Simulation summary

MS2 gives CsCl-type IrAl a V/N of 13.3 Å3/atom.

Experiment gives TiCl4 (P21/c) a volume of 29.62 Å³/atom (150 K, diffraction). r2SCANh predicts that monoclinic titanium tetrachloride (TiCl4) in P21/c, monoclinic has a V/N of 32.0 Å3/atom.

In experiments on W18O49 (P2/m), the volume is 13.13 Å³/atom (diffraction). revTPSS predicts that gamma-tungsten oxide (W18O49) has a V/N of 13.3 Å3/atom.

In experiments on CaBr2 (Pnnm), the volume is 32.74 Å³/atom (diffraction). BEEF-vdW gives CaCl2-type CaBr2 in Pnnm a V/N of 34.9 Å3/atom.

As measured, V3Ir (Pm-3n) has a volume of 13.70 Å³/atom (diffraction). vdW-DF3-opt2 predicts that A15 V3Ir in Pm-3n, cubic has a V/N of 13.4 Å3/atom.

optB86b-vdW gives tetragonal barium tungstate a V/N of 16.7 Å3/atom.

rVV10 predicts that orthorhombic Pd3Si in Pnma, orthorhombic has a V/N of 15.2 Å3/atom.

When Mn15Si26 (I-42d) is measured, the volume is 12.18 Å³/atom (diffraction). vdW-DF-cx predicts that Mn15Si26 in I-42d has a V/N of 11.8 Å3/atom.